Calculated properties

Al4Rh3Ru in #123
functional: HISS
lowest optical phonon at the zone centre (negative if imaginary): 102.0 cm⁻¹

ScZn3AlO6 in R3m
functional: r2SCAN
lowest optical phonon at the zone centre (negative if imaginary): 62.21 cm⁻¹
mean lattice thermal conductivity at 300 K: 21.22 W/(m K)
lattice thermal conductivity across the c axis at 300 K: 27.11 W/(m K)
mean lattice thermal conductivity at 300 K with a single isotope of each element: 22.27 W/(m K)

In4GeSb2Se in #121
functional: r2SCAN
lowest optical phonon at the zone centre (negative if imaginary): 42.28 cm⁻¹

RaAuSF in P4/nmm
functional: LDA
lowest optical phonon at the zone centre (negative if imaginary): -103.7 cm⁻¹

InAgGeO4 in #82
functional: MACE-MPA-0 (machine-learned potential)
lowest optical phonon at the zone centre (negative if imaginary): 44.21 cm⁻¹

Lu2SiSe in #166
functional: PET-OMAD-S (machine-learned potential)
lowest optical phonon at the zone centre (negative if imaginary): 88.44 cm⁻¹

half-Heusler lithium zinc nitride
functional: PET-OMat-S+D3(BJ) (machine-learned potential)
lowest optical phonon at the zone centre (negative if imaginary): 352.3 cm⁻¹
mean lattice thermal conductivity at 300 K: 17.52 W/(m K)
mean lattice thermal conductivity at 300 K with a single isotope of each element: 21.28 W/(m K)

stannite Cu2CdSiTe4 in I-42m, +1% biaxial strain in the (001) plane
functional: r2SCAN
lowest optical phonon at the zone centre (negative if imaginary): 44.82 cm⁻¹

AuAsTe4 in #12, at 3 gigapascals
functional: r2SCAN
lowest optical phonon at the zone centre (negative if imaginary): 49.17 cm⁻¹

SiSe2 (silicon(IV) selenide) in #72
functional: HSE06
lowest optical phonon at the zone centre (negative if imaginary): -28.93 cm⁻¹

MnFeNb2 in #225
functional: r2SCAN
lowest optical phonon at the zone centre (negative if imaginary): 213.1 cm⁻¹

TiMnRhGe in F-43m
functional: MACE-MPA-0 (machine-learned potential)
lowest optical phonon at the zone centre (negative if imaginary): 193.2 cm⁻¹

TaInTlKSe4 in #23
functional: PBEsol
lowest optical phonon at the zone centre (negative if imaginary): 22.83 cm⁻¹
mean electronic relative permittivity: 7.569
long-wavelength refractive index (mean over directions): 2.751

GaInB2As4 in #38
functional: PBEsol
lowest optical phonon at the zone centre (negative if imaginary): 40.23 cm⁻¹

SnClBr3 in #9
functional: rVV10
lowest optical phonon at the zone centre (negative if imaginary): 35.57 cm⁻¹

cristobalite-type germanium(IV) oxide in #92, uniaxial [100] strain of +0.75%
functional: r2SCAN
lowest optical phonon at the zone centre (negative if imaginary): 70.65 cm⁻¹
mean electronic relative permittivity: 2.767
long-wavelength refractive index (mean over directions): 1.663
measured: unstrained GeO2 (P42/mnm): electronic permittivity 4.4 (along c); unstrained GeO2 (quartz, P3121): refractive index 1.735